According to optPBE-vdW, gamma-CuTi (space group P4/nmm, No. 129) has a density of states within about 0.4 eV of the Fermi level of 0.619 states/eV per atom.
According to DFT-HSE06, the (101) surface of WTi2Ge2 (space group P4/mbm, No. 127) (slab thickness = 12.3 Å) (remark: doubtful: it includes the strain energy of another functional's geometry) has a surface energy of 2.30 J/m².
At the BEEF-vdW level, the (001) surface of LaAuZn2 (space group Cmcm) (10.1 Å film) (remark: doubtful: it includes the strain energy of another functional's geometry) shows a surface energy of 0.96 J/m².
At the MACE-MPA-0 (machine-learned potential) level, the (0001) surface of Ta2Nb5 (space group R-3m) (6.6 Å film) shows a surface energy of 2.73 J/m².
According to HSE06+D3, ZrCu2S3 (space group P21/m, No. 11) has a mean spacing of the layers of 5.749 Å.
According to r²SCAN+rVV10, Co substituting for Pd in Fr2PdBr6 (space group Fm-3m) (1 in 4) (remark: doubtful) has a largest spin moment on one atom of 0.470 μB.
At the DFT-r2SCAN level, a neutral Ca interstitial in Sr2CaAu4Ga3 (space group P-4m2) (30-atom cell) shows a largest shift of a host atom of 2.890 Å.
At the DFT-r2SCAN level, Mn4Al3 (space group I4/mmm) (remark: without LO-TO splitting) shows a highest zone-center phonon of 430 cm⁻¹.
According to PET-OMat-S (machine-learned potential), a neutral Ga-on-Sb antisite in Sc10Ga3Sb3 (space group P-62m) (32-atom cell, from the pure elements) has a formation energy of 0.73 eV.
According to DFT-r2SCAN, NaCl-type BiGd (remark: doubtful) has a spin polarisation near the Fermi level of 46.00 %.
At the vdW-DF2 level, the neutral chlorine self-interstitial (Cl_i) in PbLa2Cl2 (space group P-3m1, No. 164) (30-atom simulation cell, with respect to the elemental phases) (remark: doubtful: it includes the strain energy of another functional's geometry) shows a formation energy of -2.03 eV.
At the DFT-HSE06 level, Se substituting for S (site 2 of 3) in a sheet of W2S3Te (8.33% Se) (remark: doubtful) shows an electron affinity of 4.15 eV.
When MoCaO4 (I41/a) is measured, the volume is 12.98 Å³/atom (diffraction). At the DFT-PBEsol level, scheelite-type MoCaO4 (space group I41/a, No. 88) shows a volume of 12.7 Å³ per atom.
At the DFT-r2SCAN level, the (100) surface of La2SbTe3 (space group P4/nmm) (4.4 Å film) shows a density of states within about 0.2 eV of the Fermi level of 0.533 states/eV per atom.
According to TM, Y8O5N (space group C222) (remark: doubtful: it includes the strain energy of another functional's geometry) has an energy of mixing from Y4N3 and Y4O3 in the I4/mmm structure of -13.54 meV/atom.
According to DFT-r2SCAN, a neutral Au vacancy (site 2 of 3) in PdAu5In2 (space group Pbam) (32-atom cell, from the pure elements) has a formation energy of 0.16 eV.
At the DFT-r2SCAN level, MgHg2STeSe (space group Cm) shows a volume of 29.0 Å³ per atom.
At the DFT-PBEsol level, a (100) film of Hf2Te (about 8 Å thick, with Ti for the outermost Hf) shows a work function of 4.04 eV.
At the DFT-PBEsol level, a neutral tungsten vacancy (V_W) (next to 8 Ta) in W3Ta4 (space group I4/mmm, No. 139) (periodic cell with 35 atoms) shows a density of states within about 0.4 eV of the Fermi level of 0.831 states/eV per atom.
According to DFT-r2SCAN, the (001) surface of Ca2GeS4 (space group Fddd, No. 70) (slab thickness = 11.3 Å) has an electron affinity of 3.80 eV.
At the HISS level, ruthenium at the copper position (Ru_Cu) in triclinic WCuO4 (1 out of 4) (remark: not the ground state; doubtful: the cell isn't fully relaxed) shows a density of states within about 0.4 eV of the Fermi level of 0.002 states/eV per atom, a net spin moment of the cell of 3 μB and a largest spin moment on one atom of 0.832 μB.
According to rVV10, Sn2CdO2Br2 (space group C2/m, No. 12) has a computed smallest direct gap of 1.922 eV.
According to DFT-r2SCAN, gallium at the nickel position (Ga_Ni) (site 2 of 5) in Ni9PtCo2Fe4 (space group Pmmm, No. 47) (doped with 5.56% gallium) has a lattice constant a of 3.591 Å, a lattice constant b of 3.612 Å, a lattice constant c of 13.98 Å, a mean distance from the doped site to its 12 nearest neighbours of 2.519 Å and a change in volume per atom of 0.767 %.
At the DFT-HSE06 level, the (110) surface of pyrite PdN2 (space group Pa-3, No. 205) (slab thickness = 6.9 Å) shows a computed band gap of 0.00 eV.
At the r²SCAN+SOC level, In3Pt2RhLa3 (space group P-62m, No. 189) shows a density of states within about 0.2 eV of the Fermi level of 0.709 states/eV per atom.
Experiment gives GdCu2Si2 (I4/mmm) an ordered moment of 7.2 μB (polycrystal, for Gd, 2 K, neutron powder diffraction). At the PBEsol+SOC level, GdCu2Si2 (space group I4/mmm) shows a density of states within about 0.2 eV of the Fermi level of 0.268 states/eV per atom, a largest spin moment on one atom of 6.748 μB and a largest orbital moment on one atom, in size of 0.042 μB.
According to WC, a neutral Cu vacancy in Ba3RuCu2O9 (space group P-3m1) (30-atom cell) (remark: doubtful) has a spin polarisation near the Fermi level of 18.43 % and a net spin moment of the cell of 1.812 μB.
According to DFT-PBEsol, Sc3Y3AsS5 (space group Cm, No. 8) has a density of states within about 0.4 eV of the Fermi level of 0.449 states/eV per atom, a shear modulus (Hill average) of 53.85 GPa, a Young's modulus (Hill average) of 137.0 GPa, a highest zone-centre vibration of the computed cell of 325.8 cm⁻¹, an energy of mixing from Sc6AsS5 and Y6AsS5 in the C2/m structure of 21.53 meV/atom and a Poisson's ratio (Hill average) of 0.272.
At the TASK level, the (100) surface of Al2GaAsSb2 (space group I-4m2, No. 119) (slab thickness = 10.6 Å) shows an electron affinity of 3.82 eV.
At the DFT-r2SCAN level, the (001) surface of SnCd4Se5 (space group I4/mmm, No. 139) (slab thickness = 14.2 Å) shows a mean distance to the nearest neighbour of 2.786 Å, a distance between the film's outermost nuclei of 11.65 Å and a shortest distance between two atoms of 2.756 Å.
According to DFT-PBEsol, Pb substituting for Al in γ-TiAl (space group P4/mmm) (1 in 16) has a substitution energy of 0.93 eV.
At the DFT-PBEsol level, Au substituting for Ag in AgInTe2 (space group I-42d) (1 in 8) shows a computed gap between filled and empty levels of 0.042 eV.